As measured, Ir (Fm-3m) has a product of resistivity and mean free path of 3.8 10⁻¹⁶ Ω m² (film, 295 K, by Fuchs' model, Fuchs-Sondheimer fit of resistivity against thickness). DFT (LDA) predicts that face-centered cubic Ir (ε_biax = -1.5% in the (001) plane) has a DOS near EF (about ±0.2 eV) of 0.871 states/eV per atom, an average Fermi velocity of 8.233 10⁵ m/s, a direction-averaged ωp of 11.05 eV, an intraband plasma frequency ωp (E ∥ ab) of 10.96 eV, a Drude plasma energy ħω_p along the c axis of 11.22 eV and a direction-averaged resistivity scaling figure of merit (ρ0λ) of 3.586 10⁻¹⁶ Ω m².

DFT (r2SCAN) gives YPt3 (Pm-3m, #221) (with the lattice vectors of ScPt3) a DOS near EF (about ±0.2 eV) of 0.573 states/eV per atom, an average Fermi velocity of 4.701 10⁵ m/s, a direction-averaged ωp of 5.396 eV and a direction-averaged resistivity scaling figure of merit (ρ0λ) of 9.949 10⁻¹⁶ Ω m².